How well do first-principles methods describe Ag (Fm-3m)?

### Band gap
| source | value | notes |
|---|---|---|
| LAK | 0.00 eV | calculated |
| rMS-RPBEl | 0.00 eV | calculated |
| LDA+SOC | 0.00 eV | calculated |
| PBEsol | 0.00 eV | calculated |
| rev-vdW-DF2 | 0.00 eV | calculated |
| optB86b-vdW | 0.00 eV | calculated |
| r2SCAN | 0.00 eV | calculated |
| TM | 0.00 eV | calculated |
| PW91+SOC | 0.00 eV | calculated |
| revTPSS | 0.00 eV | calculated |
| MS2 | 0.00 eV | calculated |
| HSE06 | 0.00 eV | calculated |
| PBE | 0.00 eV | calculated |
| PW91 | 0.00 eV | calculated |
| experiment | 0 eV | a metal, no gap |

### Mean speed of sound
| source | value | notes |
|---|---|---|
| r2SCAN | 1.9 km/s | calculated |
| experiment | 1.817 km/s | Debye average of CRC Handbook measured speeds |

### Grüneisen parameter at 300 K
| source | value | notes |
|---|---|---|
| r2SCAN | 2.59 | calculated |
| LDA | 2.478 | calculated |
| PET-OMAD-S (machine-learned potential) | 2.364 | calculated |
| PBEsol | 2.447 | calculated |
| PBE | 2.511 | calculated |
| experiment | 2.35 | high-temperature harmonic limit, corrected to fixed volume, thermal expansion and bulk modulus |

### C11
| source | value | notes |
|---|---|---|
| CHGNet 0.3.0 (machine-learned potential) | 87.56 GPa | calculated |
| WC | 145.3 GPa | calculated |
| BLYP | 81.47 GPa | calculated |
| PBE+rVV10L | 123.3 GPa | calculated |
| PBEsol | 144 GPa | calculated |
| MS2 | 144 GPa | calculated |
| r2SCAN | 125.4 GPa | calculated |
| rSCAN | 127.6 GPa | calculated |
| BEEF-vdW | 91 GPa | calculated |
| LDA | 165 GPa | calculated |
| SevenNet-0 (machine-learned potential) | 104.2 GPa | calculated |
| PBE | 111.2 GPa | calculated |
| r2SCAN+D3 | 136 GPa | calculated |
| HSE06 | 105 GPa | calculated |
| experiment | 119 GPa | single crystal |
| experiment | 120 GPa | fcc, single crystal, 298 K |
| experiment | 124 GPa | A1, single crystal, 298 K, adiabatic |
| experiment | 129.8 GPa | fcc, single crystal, 100 K |

### Melting point
| source | value | notes |
|---|---|---|
| r2SCAN | 1000 K | calculated |
| PBEsol | 1197 K | calculated |
| experiment | 961 °C, or 1234 K | >99% pure |
| experiment | 1235 K | CRC Handbook value |
| experiment | 960.8 °C, or 1233.9 K | ccp |
| experiment | 960 °C, or 1233 K | 99.9% Ag |

### C12
| source | value | notes |
|---|---|---|
| PBEsol | 106.7 GPa | calculated |
| SevenNet-0 (machine-learned potential) | 84.41 GPa | calculated |
| PBE | 81.55 GPa | calculated |
| PBE+D3(BJ) | 99.79 GPa | calculated |
| r2SCAN | 93.54 GPa | calculated |
| r2SCAN+D3(BJ) | 103 GPa | calculated |
| vdW-DF-cx | 104 GPa | calculated |
| HSE06 | 77.4 GPa | calculated |
| CHGNet 0.3.0 (machine-learned potential) | 66.97 GPa | calculated |
| rev-vdW-DF2 | 89.43 GPa | calculated |
| HSE06+D3 | 104 GPa | calculated |
| BEEF-vdW | 65.6 GPa | calculated |
| PET-MAD-S 1.6 (machine-learned potential) | 72.35 GPa | calculated |
| LDA | 125.1 GPa | calculated |
| experiment | 90 GPa | fcc, single crystal |
| experiment | 93.7 GPa | single crystal, 298 K |
| experiment | 93.4 GPa | A1, single crystal, 298 K, adiabatic |
| experiment | 89.7 GPa | single crystal, 293 K, isothermal |

### Debye temperature
| source | value | notes |
|---|---|---|
| revPBE | 202.1 K | calculated |
| r2SCAN+D4 | 222 K | calculated |
| vdW-DF3-opt2 | 221 K | calculated |
| PBEsol | 237.5 K | calculated |
| rVV10 | 206 K | calculated |
| HSEsol | 229 K | calculated |
| r2SCAN | 220.7 K | calculated |
| LDA | 247.2 K | calculated |
| OFR2 | 224 K | calculated |
| HSE06 | 207 K | calculated |
| HSE06+D3 | 246 K | calculated |
| SevenNet-0 (machine-learned potential) | 162.3 K | calculated |
| optB86b-vdW | 227.8 K | calculated |
| PBE | 212.6 K | calculated |
| experiment | 214 K | from elastic constants, from room-temperature elastic data |

### Bulk modulus
| source | value | notes |
|---|---|---|
| r2SCAN+rVV10 | 113 GPa | calculated |
| PET-MAD-S 1.6 (machine-learned potential) | 83.94 GPa | calculated |
| r2SCAN | 104 GPa | calculated |
| PBE0 | 89.1 GPa | calculated |
| BEEF-vdW | 74.1 GPa | calculated |
| r2SCAN0 | 94.3 GPa | calculated |
| PBE+D3 | 112 GPa | calculated |
| rVV10 | 93.06 GPa | calculated |
| PBE | 91.43 GPa | calculated |
| PBE+rVV10L | 101.5 GPa | calculated |
| PET-OMat-S (machine-learned potential) | 87.4 GPa | calculated |
| LDA | 138.6 GPa | calculated |
| HSE06 | 86.7 GPa | calculated |
| PBEsol | 119.3 GPa | calculated |
| experiment | 100 GPa | approximate value |
| experiment | 100.7 GPa | fcc |
| experiment | 101 GPa | fcc, 298 K |
| experiment | 103 GPa | fcc, isothermal |

### Thermal expansion at 300 K
| source | value | notes |
|---|---|---|
| PET-OMAD-S (machine-learned potential) | 17 10⁻⁶/K | calculated |
| PBE | 21.02 10⁻⁶/K | calculated |
| r2SCAN | 20 10⁻⁶/K | calculated |
| PBEsol | 16.68 10⁻⁶/K | calculated |
| LDA | 15 10⁻⁶/K | calculated |
| experiment | 19.7 10⁻⁶/K | fcc (A1), 273 to 373 K |
| experiment | 19 10⁻⁶/K | at STP |

### Transverse speed of sound
| source | value | notes |
|---|---|---|
| LDA | 1.856 km/s | calculated |
| PET-OMat-S (machine-learned potential) | 1.476 km/s | calculated |
| HSE06 | 1.684 km/s | calculated |
| PBE+rVV10L | 1.731 km/s | calculated |
| r2SCAN+D4 | 1.73 km/s | calculated |
| AM05 | 1.808 km/s | calculated |
| PBEsol | 1.808 km/s | calculated |
| LAK | 1.49 km/s | calculated |
| rVV10 | 1.639 km/s | calculated |
| r2SCAN | 1.701 km/s | calculated |
| EAM (force field) | 1.688 km/s | calculated |
| revPBE | 1.593 km/s | calculated |
| PBE | 1.659 km/s | calculated |
| revTPSS | 1.91 km/s | calculated |
| experiment | 1610 m/s, or 1.61 km/s | 298 K |